First-principles data

Compound	Space group	Theory	Remark	ω_max(Γ) [cm-1]	experimental value
BiMg2MnO6	R3	r2SCAN+U	without LO-TO splitting	613	-
Sr2Mg17	P63/mmc	DFT-r2SCAN	without LO-TO splitting	316	-
In2GaF5	P4/mmm	DFT-r2SCAN	has imaginary modes; without LO-TO splitting	505	-
GaAlSe3	Cmc21	r2SCAN+rVV10	without LO-TO splitting	339	-
Rb2KInF6	Fm-3m	DFT-r2SCAN	has imaginary modes; without LO-TO splitting	524	highest zone-centre phonon 507 cm⁻¹ (Raman scattering)
Sr2AlSbTe5	Cmc21	r2SCAN+rVV10	without LO-TO splitting	353	-
BaMnFeF7	P21/c	r2SCAN+U	without LO-TO splitting	541	-
Cu3TaSe2S2	Cmm2	DFT-r2SCAN	without LO-TO splitting	411	-